Computed values

[r2SCAN meta-GGA] Ag2AuSn4 (space group C2/m) (remark: without LO-TO splitting): top optical phonon = 147 cm⁻¹
[DFT (PBEsol)] V4CrCo3 (space group P4/mmm): density = 7.690 g/cm³, mean distance to the nearest neighbour = 2.468 Å, lattice constant a = 2.866 Å, lattice constant c = 11.37 Å, mean distance from the Co site to its first shell of neighbours = 2.607 Å
[HSE06 hybrid DFT] HgSnAs2 (space group Pmn21): calculated band gap = 0.00 eV
[r2SCAN meta-GGA] Co2RuNi2Al5 (space group P4mm): net moment = 0.08 μB per atom
[PBEsol+SOC] monoclinic Co4Ni3Pt (space group P2/m): net moment = 1.11 μB per atom
[PBEsol+DMFT] rhombohedral Hf3VS8 (space group R-3m): largest lasting moment of a d shell in the paramagnet = 1.002 μB, largest instantaneous moment of a d shell = 1.897 μB, mass enhancement of the quasiparticles = 1.839
[M08-HX] trigonal GeSc4Se7 (space group P-3m1), under uniaxial strain of +2.25% in the [11-20] direction, other dimensions fixed: calculated band gap = 3.70 eV
[HSE06 hybrid DFT] monoclinic Y4Co2Sn5 (space group C2/m), ε_biax = +1% in the (010) plane: calculated band gap = 0.00 eV
[DFT (PBEsol)] rhombohedral Al5N3PAs (space group R3m), pressure: 5 GPa (remark: doubtful: the cell's symmetry or starting geometry may have kept it from a lower structure): density of states within about 0.2 eV of the Fermi level = 0.165 states/eV per atom
[HSE06 hybrid DFT] WC-type niobium(III) nitride (space group P-6m2), applied [1-100]–[0001] shear of +0.75%: calculated band gap = 0.00 eV [lab value: unstrained NbN (Fm-3m): band gap 0 eV (a metal, no gap)]
[rev-vdW-DF2] trigonal Al6Se5S (space group P3m1), ε_biax = +1.5% in the (0001) plane: volume = 25.0 Å³ per atom
[PET-MAD-S 1.6 (machine-learned potential)] monoclinic Ta3Nb7 (space group C2/m): bulk modulus = 113 GPa